First-principles data

YInGaAlN4 (space group Pm) by optPBE-vdW -> calculated band gap 1.12 eV
Ni2HfGe2 (space group I4/mmm) by HSE06 -> density of states within about 0.2 eV of the Fermi level 0.350 states/eV per atom
Lu3Zn2Ga (space group P4/mmm, No. 123), cell parameters taken from Y3Zn2Ga by PBEsol -> resistivity times mean free path, ρλ (along c) 14.97 10⁻¹⁶ Ω m²
Gd3KNa2S6 (space group C2/m, No. 12) by r²SCAN -> transverse speed of sound in a polycrystal 2.653 km/s, elastic Debye temperature 301.4 K
ZrIrCuIn (space group F-43m, No. 216) by PBEsol (remark: without LO-TO splitting) -> highest zone-center phonon 189 cm⁻¹
Sr4Sc4In3Ga (space group I4mm), +1% uniaxial strain along [110] by r²SCAN -> density of states within about 0.4 eV of the Fermi level 0.593 states/eV per atom, energy relative to the unstrained cell 0.588 meV/atom, uniaxial stress, positive in tension 0.628 GPa
L10 NiFe (space group P4/mmm), -3% uniaxial strain along [100] by TPSS -> volume 10.8 Å³ per atom; vs experimental value: unstrained NiFe (P4/mmm): volume = 11.49 Å³/atom (diffraction)
SrHgIn2Ge (space group I4mm, No. 107), (110)-plane biaxial strain: -2.4% by PET-MAD-S 1.6 (machine-learned potential) -> volume 25.7 Å³ per atom
Sr2TeCl2 (space group P-3m1, No. 164) by r²SCAN (remark: without LO-TO splitting) -> highest zone-center phonon 182 cm⁻¹
LiHg2BSe4 (space group I-4, No. 82) by PBEsol -> formation energy -0.37 eV per atom
ordered Hg0.75Zn0.25Se0.25Te0.75 (space group Pmm2, No. 25), (001)-plane biaxial strain: +0.8% by rev-vdW-DF2 -> volume 33.6 Å³ per atom
Nb10FeRe (space group I4/mmm, No. 139) by TM -> density of states within about 0.4 eV of the Fermi level 0.986 states/eV per atom, spin polarisation near the Fermi level 2.02 %, largest spin moment on one atom 1.524 μB